First-principles data

DFT-r2SCAN predicts that InRh<sub>2</sub>La<sub>2</sub> in Immm, no. 71 has a stiffness matrix element C<sub>44</sub> of 13.5 GPa, a stiffness matrix element C<sub>55</sub> of 10.8 GPa and a stiffness matrix element C<sub>66</sub> of 8.0 GPa.
r²SCAN+rVV10 predicts that OsOF4 in P212121 has a cohesive energy including spin-orbit coupling of 4.18 eV atom⁻¹.
DFT-r2SCAN predicts that TiSr<sub>7</sub>N<sub>6</sub> in Pbcn, no. 60 has a mean Bader effective charge Q<sub>B</sub> of Sr of 1.38 e, a mean Bader effective charge Q<sub>B</sub> of Ti of 1.88 e and a mean Bader effective charge Q<sub>B</sub> of N of -1.93 e.
DFT-r2SCAN predicts that ZrTi4Rh in C2/m has a logarithmic volume derivative of the magnetic moment of 3.63 and a K of 127 GPa.
DFT-r2SCAN gives MnTi<sub>2</sub>Si<sub>2</sub> in P4/mbm, no. 127 a shear modulus of 99.5 GPa, a modulus of elasticity in tension of 240 GPa, a Poisson's coefficient ν of 0.20, a density of 4.74 g/cm³, a K of 135 GPa and a universal anisotropy index A^U of 0.94.
r²SCAN+rVV10 predicts that Li<sub>2</sub>CsSeBr in I4mm, no. 107 has an energy above the hull (EAH) of 63 meV per atom, an energy of cohesion of 3.25 eV atom⁻¹ and a density of 3.80 g/cm³.
DFT-r2SCAN gives NiYGe<sub>2</sub> in Immm, no. 71 a main component V<sub>zz</sub> of the EFG tensor at Ni of 2.36 ×10²¹ V/m², an asymmetry parameter η of the Ni EFG tensor of 1, a magnitude of e²qQ/h at the Ni site of 9.25 MHz and a maximum nickel nuclear quadrupole resonance (NQR) frequency of 5.33 MHz.
r²SCAN+SOC predicts that C<sub>11</sub>H<sub>11</sub>FN<sub>2</sub>OS in P-1, no. 2 has a valence-band spin splitting of 0.00 meV, a linear spin-splitting coefficient for holes of 0.00 eV Å, a CB spin splitting of 0.00 meV and a conduction band spin splitting parameter α<sub>c</sub> of 0.00 eV Å.
DFT-r2SCAN gives Ag<sub>5</sub>BF<sub>8</sub> in I-4, no. 82 a main component V<sub>zz</sub> of the EFG tensor at B of 0.077 ×10²¹ V/m², an asymmetry parameter η of the B EFG tensor of 0.00, a magnitude of e²qQ/h at the B site of 0.075 MHz and a maximum boron nuclear quadrupole resonance (NQR) frequency of 0.038 MHz.
DFT-r2SCAN predicts that GaCo<sub>3</sub> in I4/mmm, no. 139 has an Im ε<sub>inter</sub> at ħω = 3 eV of 10 and an Im ε<sub>inter</sub> at ħω = 5 eV of 6.9.
DFT-r2SCAN gives In<sub>2</sub>ZnTi<sub>5</sub> in I4/mmm, no. 139 a largest on-site spin moment (sphere-integrated) of 0.64 μ_B.
DFT-r2SCAN gives Co2Al9 in P21/c a mean Bader effective charge Q<sub>B</sub> of Co of -5.07 e and a mean Bader effective charge Q<sub>B</sub> of Al of 1.13 e.
r²SCAN+rVV10 gives HfDy<sub>3</sub>Tl<sub>3</sub>S<sub>8</sub> in R-3m, no. 166 an electron effective mass m* of 0.61 m_0.
r²SCAN+U shifted to the HSE06 gap gives V<sub>4</sub>Cu<sub>2</sub>CaBa<sub>4</sub>F<sub>28</sub> in C2, no. 5 a n<sub>∞</sub> of 1.60, an electronic dielectric constant of 2.57, a refractive index at a wavelength of 589 nm of 1.63, a static electronic birefringence of 0.014, a birefringence at a wavelength of 589 nm of 0.125 and a direct absorption onset at α = 1 μm⁻¹ of 2.04 eV.
r²SCAN+rVV10 shifted to the HSE06 gap gives C<sub>13</sub>H<sub>13</sub>N<sub>3</sub>O<sub>2</sub> in P2<sub>1</sub>, no. 4 a n<sub>∞</sub> of 1.87, an electronic dielectric constant of 3.48, a refractive index at a wavelength of 589 nm of 2.00, a static electronic birefringence of 0.223, a birefringence at a wavelength of 589 nm of 0.363 and a ν<sub>d</sub> of 5.1.
DFT-r2SCAN predicts that Al<sub>3</sub>ZnZr<sub>3</sub>Ge<sub>2</sub> in P-62m, no. 189 has an ε<sub>1</sub> at 633 nm of 12 and an imaginary relative permittivity (2nk) at 633 nm of 23.
r²SCAN+U+rVV10 predicts that Mn3VBr8 in R-3m has a theoretical electronic band gap of 3.0 eV.
r²SCAN+U+rVV10 predicts that CrNaCs<sub>2</sub>Cl<sub>6</sub> in P-3m1, no. 164 has an enthalpy of formation of -2.0 eV atom⁻¹.
DFT-r2SCAN predicts that Ru<sub>3</sub>Ta in I4/mmm, no. 139 has an enthalpy of formation of -0.2 eV atom⁻¹.
r²SCAN+U predicts that Li4CrF7 in F-43m has an energy above the hull (EAH) of 36 meV per atom and a density of 2.53 g/cm³.
DFT-r2SCAN predicts that Rh<sub>9</sub>Sc<sub>2</sub>Y in R-3m, no. 166 has a main component V<sub>zz</sub> of the EFG tensor at Y of 7.43 ×10²¹ V/m², an asymmetry parameter η of the Y EFG tensor of 0.00, a main component V<sub>zz</sub> of the EFG tensor at Sc of 1.12 ×10²¹ V/m², an asymmetry parameter η of the Sc EFG tensor of 0.00, a magnitude of e²qQ/h at the Sc site of 5.98 MHz and a maximum scandium nuclear quadrupole resonance (NQR) frequency of 1.28 MHz.
DFT-HSE06 predicts that As₂Cu₄Eu in No. 166 has a theoretical electronic band gap of 0.0 eV.
DFT-r2SCAN predicts that SrFeIrP2 in I-4m2 has an enthalpy of formation of -0.8 eV atom⁻¹.
r²SCAN+rVV10 shifted to the HSE06 gap gives C<sub>8</sub>H<sub>5</sub>Mn<sub>2</sub>NO<sub>8</sub> in P-1, no. 2 a n<sub>∞</sub> of 1.78, an electronic dielectric constant of 3.16, a refractive index at a wavelength of 589 nm of 1.84, a static electronic birefringence of 0.279, a birefringence at a wavelength of 589 nm of 0.324 and a direct absorption onset at α = 1 μm⁻¹ of 2.29 eV.
DFT-HSE06 predicts that Cs2Y2ZrS6 in C2/m has a theoretical lowest direct bandgap of 3.15 eV and a bandgap calculated with spin–orbit coupling (SOC) of 2.80 eV.
DFT-r2SCAN predicts that Ca6NiN5 in P63/mcm has a largest on-site spin moment (sphere-integrated) of 0.43 μ_B.
r²SCAN+rVV10 predicts that CuGdRbTe<sub>3</sub> in Cmcm, no. 63 has a bandgap calculated with spin–orbit coupling (SOC) of 0.00 eV.
DFT-r2SCAN gives La<sub>2</sub>CN<sub>3</sub>Cl in Cmmm, no. 65 an electron effective mass along a of 0.91 m_0, an electron effective mass along c of 0.98 m_0 and an effective electron mass in the b direction of 1.6 m_0.
DFT-r2SCAN predicts that AlMg<sub>5</sub>Sc<sub>6</sub> in Cmmm, no. 65 has a bare intraband plasma frequency ħω_p of 3.26 eV, a minimum unscreened ħω_p over polarizations of 2.98 eV, a lowest-energy plasmon of 12.31 eV, a −ε<sub>1</sub>/ε<sub>2</sub> at 633 nm of 0.25, a fraction of incident sunlight absorbed by an opaque specimen of 42 % and a visible light transmittance of a 10 nm film of 27 %.
r²SCAN+rVV10 predicts that CO<sub>2</sub> in Pa-3, no. 205 has a volume per atom of 13 Å³ per atom. As measured, it has a volume of 14.82 Å³/atom (150 K, diffraction).
r²SCAN+U+rVV10 gives Cs2WBr4Cl2 in C2/m a modulus of the W atomic spin moment with SO coupling of 1.23 μ_B.
DFT-r2SCAN gives Sn<sub>3</sub>Mg<sub>5</sub>K<sub>2</sub> in I4/mmm, no. 139 an Im ε<sub>inter</sub> at ħω = 0.5 eV of 6.3, an Im ε<sub>inter</sub> at ħω = 0.75 eV of 3.3, an Im ε<sub>inter</sub> at ħω = 1 eV of 6.3, an Im ε<sub>inter</sub> at ħω = 1.25 eV of 5.6, an Im ε<sub>inter</sub> at ħω = 1.5 eV of 12 and an Im ε<sub>inter</sub> at ħω = 2 eV of 24.